{"compound": "α-silicon nitride", "method": "SCAN", "computed largest energy gap near the Fermi level [eV]": 5.250, "computed HOMO-LUMO gap [eV]": 5.250, "expt.": "optical gap = 5.6 eV (powder, diffuse reflectance edge)"}
{"compound": "BaPt2S3", "space_group": "P41212", "system": "Sr substituting for Ba, 1 in 4", "method": "HSE06@PBE", "computed largest energy gap near the Fermi level [eV]": 2.009, "computed HOMO-LUMO gap [eV]": 2.009}
{"compound": "Cd2SeTe", "space_group": "P3m1", "system": "neutral Se vacancy, 36-atom cell", "method": "HSE06@PBE", "computed largest energy gap near the Fermi level [eV]": 1.415, "computed HOMO-LUMO gap [eV]": 1.415}
{"compound": "CuAu-I ordered InGaAs2", "space_group": "P-4m2", "system": "neutral As vacancy, 32-atom cell", "method": "PBEsol", "computed largest energy gap near the Fermi level [eV]": 0.479, "computed HOMO-LUMO gap [eV]": 0.000, "expt.": "Ga0.5In0.5As (alloy, F-43m): band gap = 0.72 eV (polycrystal, 300 K, direct, n = 5e16 to 2.5e18 cm-3, photoconductivity)"}
{"compound": "hexagonal Ga2TeSe", "space_group": "P6_3mc", "method": "PBEsol+D3(BJ)", "computed largest energy gap near the Fermi level [eV]": 0.482, "computed HOMO-LUMO gap [eV]": 0.482, "expt.": "GaTe0.5Se0.5 (alloy, monoclinic, C2/m): band gap = 1.8 eV (nanostructure, photoluminescence)"}
{"compound": "tetragonal TaK3O8", "space_group": "I-42m", "method": "LDA", "computed largest energy gap near the Fermi level [eV]": 3.102, "computed HOMO-LUMO gap [eV]": 3.102}
{"compound": "Hf2S3Se", "space_group": "P3m1", "system": "As substituting for S (site 3 of 3), 1 in 12", "method": "r2SCAN+D3(BJ)", "remark": "doubtful", "computed largest energy gap near the Fermi level [eV]": 0.339}
{"compound": "orthorhombic Ti3SrBa2O9", "space_group": "Amm2", "system": "N-for-O substitution (N_O) (site 3 of 5), dopant: N, 5.56%", "method": "HSE06", "remark": "doubtful", "computed largest energy gap near the Fermi level [eV]": 2.147}
{"compound": "Bi2OS2", "system": "two-dimensional (2D) nanosheet", "method": "HSE03", "computed largest energy gap near the Fermi level [eV]": 1.282, "computed HOMO-LUMO gap [eV]": 1.282}
{"compound": "zinc-blende gallium arsenide", "method": "PBE0", "computed largest energy gap near the Fermi level [eV]": 1.825, "computed HOMO-LUMO gap [eV]": 1.825, "expt.": "band gap = 1.43 eV (zincblende)"}
{"compound": "trigonal AlGa2PAs2", "space_group": "P3m1", "system": "Te-for-As substitution (Te_As) (next to 4 Ga), substituted fraction x = 1/8", "method": "AM05", "computed largest energy gap near the Fermi level [eV]": 0.710, "computed HOMO-LUMO gap [eV]": 0.000}
{"compound": "ZrPCl", "space_group": "P3m1", "system": "under +2.4% of biaxial strain in the (0001) plane", "method": "optB88-vdW", "computed largest energy gap near the Fermi level [eV]": 1.778, "computed HOMO-LUMO gap [eV]": 1.778}